Calculated properties

formula  symmetry  functional  volume per atom [Å³/atom]  experimental value
Al3Li2AsS4  P1  r2SCAN  20.4  -
Cs2NH2  C2  r²SCAN+rVV10  37.5  -
InYTe2  R-3m  r²SCAN+rVV10  33.2  -
Be4B6O13  I-43m  HSE06  7.3  -
ReW7CuSr23O48  P1  r²SCANh  14.7  -
SiTe3  Pnma  r²SCAN+rVV10  33.3  -
AgRb5P2  Immm  r2SCAN  38.9  -
Cd4Ca13O17  P4/mmm  r2SCAN  14.3  -
SnGeSi6  R3m  HSE06  22.0  -
La2Mo3O12  C2/c  r²SCANh  15.1  volume = 15.21 Å³/atom (diffraction)
Ti19Ge4N16  R-3m  PBEsol  10.5  -
GeSi2  Imma  r2SCAN  20.9  -